We ran r²SCAN on Ti₈C₇ (P4₃32) and found that its mass density is 4.76 g/cm³, its decomposition energy ΔEd (compound minus competing phases) is -9 meV per atom, its atomisation energy per atom is 7.04 eV atom⁻¹ and its N(EF) is 0.30 per eV per atom. We ran a calculation of effective masses (r2SCAN on HSE06's structure, without spin-orbit coupling) on AlGaLiO₂N (Cmc2₁) and found that its electron DOS mass is 0.37 m_0, its density of states effective mass of holes mdh is 2.42 m_0, its average hole effective mass is 0.90 m_0, its smallest splitting between the lowest and next conduction bands near the conduction band minimum is 2.60 eV, its effective electron mass mn* in the direction of lowest mass is 0.35 m_0 and its m*e along the heaviest axis is 0.42 m_0. We ran DD-RSH-CAM on Si₂P₂H₇ (P1̄) and found that its calculated bandgap energy is 4.8 eV. When VCdAgO₄ (Pnma) is calculated with HSE, the calculated direct gap Eg^dir is 3.63 eV. We ran HSE on Sn₃CaO₇ (P1̄) and found that its calculated direct gap Eg^dir is 3.15 eV and its calculated E_gap with SO coupling is 2.99 eV. We ran r²SCAN on Al₉Co₃Y₂ (Cmcm) and found that its formation energy is -0.5 eV atom⁻¹. We ran r2SCAN+U on Mo₇GaSi₁₅AsO₄₈ (P1) (remark: the magnetic order is undecided) and found that its maximum local magnetic moment is 1.05 μB, its volume magnetization μ0M is 0.03 T and its energy of the lowest non-ferromagnetic order relative to the ferromagnetic state is -9 meV per magnetic atom. Experimentally, SnCsCl3 (Pm-3m) has a volume of 33.35 Å³/atom (diffraction). When cubic perovskite SnCsCl₃ is calculated with r2SCAN+rVV10, the atomic volume is 34 Å³/atom. We ran HSE on Au₃LaO₆ (P3̄m1) and found that its calculated direct gap Eg^dir is 3.57 eV. When Cr3C6Te4 (P-3m1) is calculated with r²SCAN, the mass density is 4.81 g/cm³, the decomposition energy ΔEd (compound minus competing phases) is 54 meV per atom, the atomisation energy per atom is 5.21 eV atom⁻¹ and the N(EF) is 0.18 per eV per atom. We ran optB86b-vdW on DyLuCu2O4 (R-3m) and found that its mass density is 7.31 g/cm³ and its decomposition energy ΔEd (compound minus competing phases) is 24 meV per atom. When Zr3N4 (Pnma) is calculated with r²SCAN, the magnetization M is 0.0 μB per atom. We ran r2SCAN+rVV10 on GaKCs₂F₆ (R3̄m) and found that its atomic volume is 19 Å³/atom. Measurements on Rh (Fm-3m) find a volume of 13.75 Å³/atom (diffraction). When Rh (Amm2) is calculated with GGA-PBEsol, the atomic volume is 14 Å³/atom. We ran r²SCAN on TiNa₂TeO₆ (R3) and found that its atomic volume is 12 Å³/atom. We ran r²SCAN on the (123) face of Au₅Ca₆Sb (Immm) and found that its surface energy is 0.7 J/m². When ThCu₂Ba₂Se₅ (C2/m) is calculated with HSE, the atomic volume is 27 Å³/atom. We ran r²SCAN on the (112̄0) face of Sn₂Cu₂Ir₃Hf₃Sc₂Sb₃ (R3m) and found that its E_vac − EF is 4.2 eV. We ran HSE on Li3Zn4AsS8 (P-4) and found that its calculated bandgap energy is 1.8 eV. When ordered K₀.₅Na₀.₅C (Pnma) is calculated with HSE, the calculated direct gap Eg^dir is 5.55 eV. Experiment gives PtMnSb (F-43m) an ordered moment of 4.02 μB (half-Heusler, for Mn, spin moment only, XMCD sum rules) and a saturation magnetisation of 0.691 T (bulk value, approximate). We ran r²SCAN on half-Heusler PtMnSb and found that its maximum local magnetic moment is 4.13 μB, its volume magnetization μ0M is 0.81 T, its magnitude of the spin polarisation of the Fermi-level density of states is 43 % and its energy of the lowest non-ferromagnetic order relative to the ferromagnetic state is 123 meV per magnetic atom. When Zr₂RbN₃ (P3̄m1) is calculated with HSE, the calculated direct gap Eg^dir is 3.16 eV and the calculated E_gap with SO coupling is 2.47 eV. We ran r²SCAN on AlGaPt₈Ge₆ (Pm) and found that its modulus of elasticity is 176 GPa. When CrGaO₃ (R32) is calculated with r2SCAN+U, the bulk modulus K is 236 GPa. We ran r²SCAN on the (011) surface of MnP-type NiSi (Pnma) (no spin) and found that its surface energy is 1.7 J/m². When PtHo (Cmcm) is calculated with r²SCAN (remark: 4f moments left out), the magnetization M is 0.0 μB per atom. We ran r²SCAN on Ga₃Fe₁₉GeTe₄ (Pmm2) and found that its mass density is 7.54 g/cm³, its decomposition energy ΔEd (compound minus competing phases) is 110 meV per atom, its atomisation energy per atom is 4.10 eV atom⁻¹ and its N(EF) is 0.43 per eV per atom. Experimentally, FeAsO4 (P21/c) has a volume of 12.36 Å³/atom (diffraction). We ran r2SCAN+rVV10 on monoclinic FeAsO4 (P21/c) and found that its atomic volume is 12 Å³/atom. When CuAl2PN4 (I-4) is calculated with r2SCAN+rVV10, the formation energy is -1.0 eV atom⁻¹. When the (10-10) surface of BaLa3Sb3 (R3c) is calculated with r²SCAN, the surface energy is 0.7 J/m². We ran GGA-PBEsol on the (010) face of SnCdPtPd (Cmcm) and found that its E_vac − EF is 4.7 eV. When CeGeAsO₆ (P312) is calculated with r²SCAN, the formation energy is -2.3 eV atom⁻¹.